Simulation summary

With GGA-PBEsol, we obtain for SnSSe (space group #160) (+0.8% uniaxial strain along [1-100]) an average volume per atom of 25 Å^3/atom.
Calculations on monoclinic ZrO2 (space group P21/c) with PET-OMat-S (machine-learned potential) yield a Voigt–Reuss–Hill shear modulus of 83.25 GPa, a Young's modulus (Voigt–Reuss–Hill average) of 218.4 GPa, a Poisson's ratio νH in the Hill approximation of 0.311, a polycrystalline longitudinal sound velocity of 7.326 km s⁻¹, a polycrystalline shear wave velocity of 3.833 km s⁻¹ and an elastic Debye temperature θD of 557.0 K. Experiment gives it a shear modulus of 97 GPa (monoclinic, polycrystal, extrapolated to zero porosity), a Young's modulus of 250 GPa (monoclinic) and a Poisson's ratio of 0.3 (monoclinic, ceramic). Experiment gives ZrO2 (phase not stated) a longitudinal speed of sound of 7020 m/s (ceramic, sample density 5.70 g/cm3) and a transverse speed of sound of 3660 m/s (ceramic, sample density 5.70 g/cm3).
With SevenNet-l3i5 (machine-learned potential), we obtain for MgZrRuIn (space group #216) (remark: without LO-TO splitting) a highest-frequency Γ mode without LO–TO splitting of 233 1/cm.
With GW (G₀W₀@LDA), we obtain for CsCuO (space group #63) a calculated minimum direct band gap of 2.021 eV.
Calculations on InGaAlN3 (space group P63mc) with PET-OMat-S (machine-learned potential) (remark: without LO-TO splitting) yield a highest-frequency Γ mode without LO–TO splitting of 744 1/cm.
Calculations on purple plague (AuAl2) (space group #225) (on the lattice of AuGa2) with GGA-PBEsol yield an electronic DOS in a window of about ±0.2 eV centered on the Fermi energy of 0.310 states/eV per atom, a mean Fermi speed of 10.94 10⁵ m/s, a Voigt–Reuss–Hill shear modulus of 39.49 GPa, a Young's modulus (Voigt–Reuss–Hill average) of 103.7 GPa, a stiffness matrix element C11 of 129.2 GPa and a stiffness matrix element C12 of 73.95 GPa.
Calculations on Cr2F5 (space group C2/c) with GGA-PBE yield an average volume per atom of 13 Å^3/atom. Measurements on it find a volume of 12.85 Å³/atom (diffraction).
Calculations on Cd4S3Te (space group #156) (-1.2% biaxial strain in the (0001) plane) with DFT-LDA yield an average volume per atom of 25 Å^3/atom.
With GGA-PBE, we obtain for HfZrCoP (space group P21/m) (-1.5% uniaxial strain along [100]) an a of 5.151 Å, a unit-cell edge length b of 3.639 Å, a c-axis length of 7.392 Å, a density ρ of 9.145 g/cc, an average nearest-neighbour interatomic distance of 2.484 Å and a shortest center-to-vertex distance in the Zr coordination polyhedron of 2.658 Å.
Calculations on In2GaAlN4 (space group #8) (+2.25% uniaxial strain along [100]) with HSE06@PBE yield a calculated bandgap of 1.6 eV.
With mBJ, we obtain for Hf2SnSiO8 (space group #35) (+0.75% biaxial strain in the (010) plane) an electron effective mass m* of 0.56 m0.
With PBE+D3(BJ), we obtain for a 2D slab of Sb2Te3 (-1.5% biaxial strain in its plane) a strain energy of 3.694 meV/atom and a mean normal membrane stress (tension positive) of -1.285 N/m.
Calculations on Mg4SiGe (space group #166) with PET-MAD-S 1.6 (machine-learned potential) yield an average volume per atom of 21 Å^3/atom.
Calculations on LiBaLaTeO6 (space group F-43m) (at 16 GPa) with PET-OMAD-S (machine-learned potential) yield an average volume per atom of 12 Å^3/atom.
With GGA-PBEsol, we obtain for CoAl (space group #12) (spins ferromagnetic) an electronic DOS in a window of about ±0.2 eV centered on the Fermi energy of 0.731 states/eV per atom, a spin polarization ratio near the Fermi energy of -22.28 % and a largest on-site spin moment of 0.497 μB.
Calculations on In2MnFeO6 (space group P-6m2) (+1.12% shear strain between [0001] and [1-100]) with GGA-PBE yield a total magnetic moment per atom of 0.9 μB per atom.
With r²SCAN+rVV10, we obtain for BaPbSn2O6 (space group #123) (-1.6% uniaxial strain along [110]) a strain energy of 2.945 meV/atom and a uniaxial stress (+ tensile, − compressive) of -4.167 GPa.
With HSE06@PBE, we obtain for cristobalite-type BAsO4 (space group I-4) a calculated bandgap of 6.5 eV.
Calculations on RhCo2 (space group #187) with GGA-PBE yield a total magnetic moment per atom of 1.4 μB per atom.
Calculations on SnMoS4 (space group #187) (+4.5% uniaxial strain along [0001]) with HSE06@PBE yield a calculated minimum direct band gap of 1.540 eV.
Calculations on RuIrSi4 (space group #166) (+0.5% biaxial strain in the (0001) plane) with PET-MAD-S 1.6 (machine-learned potential) (remark: doubtful: it relaxed to a cell whose proportions differ from the given one's by over 8%) yield an average volume per atom of 15 Å^3/atom.
With GGA-PBEsol, we obtain for TiO2 (space group #14) (on the lattice of HfO2) (remark: doubtful: a control may not isolate what it is meant to, or may not be quite as described) an electron effective mass m* of 1.21 m0. Measurements on unstrained TiO2 (anatase, I41/amd) find an electron mass of 1 m_e (smallest effective mass, slightly oxygen-deficient).
Calculations on RuWO5 (space group #38) (+1.5% biaxial strain in the (100) plane, other dimensions held) with DFT-LDA (remark: doubtful: it includes the strain energy of another functional's geometry) yield a strain energy of 16.55 meV/atom.
Calculations on YNbO4 (space group #119) with r²SCAN yield an average volume per atom of 15 Å^3/atom. Experiment gives YNbO4 (C2/c) a volume of 12.36 Å³/atom (diffraction).